GdNbO4 (gadolinium niobate) (Cmmm) was studied in DFT-PBE, where its net magnetic moment equals 1.17 μB per atom.
Sr2In3MnO8 (P21) was studied in PBE+U, where its net magnetic moment equals 0.29 μB per atom.
NiAgPt2 (R-3m) (on the lattice of NiAgCu2) was studied in DFT-PBEsol, where its net magnetic moment equals 0.24 μB per atom.
Within DFT-PBE, Fe3Co3Ga2C (P4mm) (-0.5% biaxial strain in the (001) plane) is found to have a net magnetic moment of 0.80 μB per atom.
BiWVO6 (C2/m) was studied in PBE+U, where its net magnetic moment equals 0.22 μB per atom.
CoNi6Cu (P4/mmm) (-1.6% uniaxial strain along [001]) was studied in optB88-vdW, where its net magnetic moment equals 0.61 μB per atom.
Within rSCAN, HfWTi2O8 (Cmmm) (-3% uniaxial strain along [100]) (remark: doubtful: the run may have ended in a false, metastable or unconverged electronic or spin state) is found to have a net magnetic moment of 0.07 μB per atom.
Within DFT (LDA), VPtS4 (P2/m) is found to have a net magnetic moment of 0.18 μB per atom.
VNbO4 (I-4m2) (+1% biaxial strain in the (100) plane, other dimensions held) was studied in DFT-PBEsol, where its net magnetic moment equals 0.31 μB per atom.
MgCoO2 (Pmn21) (+2% biaxial strain in the (010) plane) was studied in PBE+U, where its net magnetic moment equals 0.75 μB per atom.
Within DFT-PBE, a two-dimensional crystal of MnHfPTe2 is found to have a net magnetic moment of 0.64 μB per atom.
Within DFT-PBE, Mn3Fe3Sn2N2 (P-4m2) is found to have a net magnetic moment of 1.10 μB per atom.
Within RPBE, VHfSSe3 (P3m1) (+2% uniaxial strain along [11-20]) is found to have a net magnetic moment of 0.18 μB per atom.
Within DFT-PBE, Sr2RuSnO6 (I4/m) (-1% biaxial strain in the (100) plane) (remark: not the ground state) is found to have a net magnetic moment of 0.20 μB per atom.
Within DFT-PBEsol, NaFeZr2O6 (Amm2) (remark: not the ground state) is found to have a net magnetic moment of 0.50 μB per atom.
Within DFT-PBE, alpha′-CoFe is found to have a net magnetic moment of 2.27 μB per atom. Experiment gives CoFe (Pm-3m) a saturation moment per atom of 2.42 μB (magnetization).
Within DFT-PBE, CoPd3Ge2 (Amm2) is found to have a net magnetic moment of 0.30 μB per atom.
Within DFT-PBEsol, MnFeNi (I4mm) (+0.75% uniaxial strain along [001]) (remark: not the ground state) is found to have a net magnetic moment of 1.26 μB per atom.
Within DFT-PBEsol, CuF2 (copper(II) fluoride) (P42/mnm) is found to have a net magnetic moment of 0.33 μB per atom.
Sc3NiB2C2 (C2/m) was studied in DFT-PBE, where its net magnetic moment equals 0.00 μB per atom.
GdRhIn5 (P4/mmm) was studied in LAK, where its net magnetic moment equals 1.01 μB per atom.
VFe3N (P4/mmm) (-1% biaxial strain in the (110) plane) was studied in DFT (r2SCAN) (remark: doubtful), where its net magnetic moment equals 1.16 μB per atom.
Within PBE+U, KVF5 (Pmc21) is found to have a net magnetic moment of 0.00 μB per atom.
Within DFT-PBE, Ni5Pd3 (I4/mmm) (-0.5% biaxial strain in the (001) plane) is found to have a net magnetic moment of 0.59 μB per atom.